ScAlN2 in P-4m2, -1.6% biaxial strain in the (001) plane
functional: GW (G0W0@PBE)
remark: doubtful: the pseudopotential, basis or grid may have caused an error
calculated direct band gap: 4.257 eV

TaWCo6 in P-6m2
functional: r²SCAN
lowest zone-centre optic mode frequency (negative when imaginary): 107.4 1/cm

zinc-blende CdTe in F-43m, at 1 GPa
functional: GGA-PBE
volume: 35.8 Å³/atom
measured: CdTe (F-43m) at ambient pressure: volume 34.01 Å³/atom (diffraction)

calcia
functional: DFT-LDA
volume: 13.1 Å³/atom
measured: volume 13.94 Å³/atom (298 K, diffraction)

iron diselenide in Pnnm, at the lattice parameters of FeTe2
functional: GGA-PBE
density of electronic states g(E) within roughly 0.2 eV on either side of the Fermi level: 0.990 states/eV per atom
spin polarization ratio near the Fermi energy: -41.15 %
largest local spin magnetic moment μ_spin: 2.203 μ_B

ordered Sn0.5Si0.5O2 in I41/a
functional: GGA-PBE
volume: 10.1 Å³/atom

ordered Si0.5Sn0.5 in P-6m2
functional: PBE0
calculated E_g: 1.36 eV

stishovite (silicon dioxide)
functional: GGA-PBEsol
G_VRH: 213.6 GPa
E_Hill: 516.2 GPa
single-crystal elastic constant C11: 426.8 GPa
single-crystal elastic constant C12: 200.2 GPa
single-crystal elastic constant C13: 184.4 GPa
measured: shear modulus 220.3 GPa (stishovite), Young's modulus 536.2 GPa (stishovite), C11 453 GPa (stishovite (rutile structure), 298 K), C12 199 GPa (single crystal, Brillouin scattering), C13 203 GPa (stishovite (rutile structure), 298 K)

antifluorite lithia, biaxially strained by -2% in the (001) plane
functional: GGA-PBEsol
conduction-band effective mass: 0.50 mₑ

zinc-blende CdS in F-43m
functional: GGA-PBEsol
bulk modulus K: 60 GPa
measured: CdS (wurtzite, P63mc): bulk modulus 62 GPa (298 K)

ordered Mg0.5Hg0.5S in P-4m2, biaxially strained by +2% in the (001) plane
functional: GGA-PBEsol
a: 4.194 Å
lattice parameter c: 5.468 Å
density ρ: 4.990 g/cc
⟨d_NN⟩: 2.480 Å
minimum first-shell distance around S: 2.456 Å
maximum first-shell bond length around sulfur: 2.552 Å

vanadium diantimonide in I4/mcm
functional: GGA-PBEsol
density ρ: 8.361 g/cc
⟨d_NN⟩: 2.796 Å
a: 6.515 Å
lattice parameter c: 5.510 Å
average distance from the V site to its 10 nearest neighbors: 2.805 Å
measured: a = 6.555, c = 5.635 Å (CuAl2 type)

silver aluminum disulfide in P3m1
functional: HSE06@PBE
calculated direct band gap: 3.003 eV
measured: AgAlS2 (chalcopyrite, I-42d): band gap 3.13 eV

zinc-blende ZnSe in F-43m
functional: DFT-LDA
volume: 21.4 Å³/atom
measured: volume 22.55 Å³/atom (diffraction)

SrZn2Sb2 in P-3m1
functional: r²SCAN
remark: doubtful
density of electronic states g(E) within roughly 0.2 eV on either side of the Fermi level: 0.019 states/eV per atom

rock salt silver(I) chloride, external pressure of 6 GPa
functional: PBE+D3(BJ)
volume: 19.2 Å³/atom
measured: AgCl (Fm-3m) at ambient pressure: volume 21.33 Å³/atom (diffraction)

simple cubic Bi in Pm-3m
functional: GGA-PBEsol
G_VRH: 19.37 GPa
E_Hill: 51.88 GPa
maximum phonon frequency at Γ (simulation cell): 65.30 1/cm
ν_VRH: 0.339
measured: Bi (R-3m): shear modulus 12 GPa (cast), Young's modulus 31.7 GPa (298 K), Poisson's ratio 0.33 (polycrystal, 295 K)

Y4Bi3As in Pm-3m
functional: PET-OMAD-S (machine-learned potential)
volume: 28.7 Å³/atom

SnZnO2 in I-42d
functional: SevenNet-0 (machine-learned potential)
remark: without LO-TO splitting
top zone-centre optical mode: 471 1/cm

NiAs-type PtSn in P63/mmc, at 2 GPa
functional: optB88-vdW
lowest zone-centre optic mode frequency (negative when imaginary): 69.62 1/cm

NaMoO2 in R-3m
functional: GGA-PBEsol
θ_D^el: 613.3 K

NbMo in Pm-3m
functional: r²SCAN
remark: without LO-TO splitting
top zone-centre optical mode: 255 1/cm

dhcp elemental silver, biaxially strained by -1.5% in the (0001) plane
functional: r²SCAN
remark: doubtful
strain energy: 4.373 meV atom⁻¹

1T-palladium ditelluride, external pressure of 2 GPa
functional: WC+SOC
calculated E_g: 0.00 eV
measured: PdTe2 (C6, P-3m1) at ambient pressure: band gap 0 eV (a metal, no gap)

CsCl-type TaW
functional: PET-OMAD-S (machine-learned potential)
volume: 16.5 Å³/atom

B2 CoAl in Pm-3m
functional: GGA-PBEsol
polycrystalline longitudinal elastic wave velocity v_l: 7.520 km s⁻¹
v_t (polycrystal): 4.409 km s⁻¹
θ_D^el: 649.6 K
measured: Debye temperature 630 K (calorimetric, adiabatic low-temperature calorimetry)

ordered Mg0.5Zn0.5S0.5Se0.5 in P3m1
functional: HSE06@PBE
calculated E_g: 2.73 eV

V in Im-3m
functional: r²SCAN
volume: 13.3 Å³/atom
measured: volume 13.85 Å³/atom (diffraction)

LiCdPS4 in I-4
functional: GGA-PBEsol
formation energy from the elements: -0.63 eV per atom

Hf2Al in I4/mcm
functional: r²SCAN
volume: 20.2 Å³/atom

Mo2NbCN2 in P3m1
functional: PET-OMat-S (machine-learned potential)
lowest zone-centre optic mode frequency (negative when imaginary): 142.5 1/cm

Nb in Im-3m, +1.5% biaxial strain in the (001) plane
functional: LAK
density of electronic states g(E) within roughly 0.2 eV on either side of the Fermi level: 1.563 states/eV per atom
Fermi velocity averaged over the Fermi surface: 5.286 10⁵ m/s
Drude plasma energy ħω_p averaged over directions: 8.368 eV
Drude plasma frequency for light polarized in the basal plane: 8.296 eV
c-axis Drude plasma frequency: 8.510 eV
direction-averaged ρλ: 4.365 10⁻¹⁶ Ω m²
measured: unstrained Nb (Im-3m): plasma energy 7.91 eV (from infrared Drude fit, optical), product of resistivity and mean free path 3.72 10⁻¹⁶ Ω m² (the material constant of Mayadas et al.)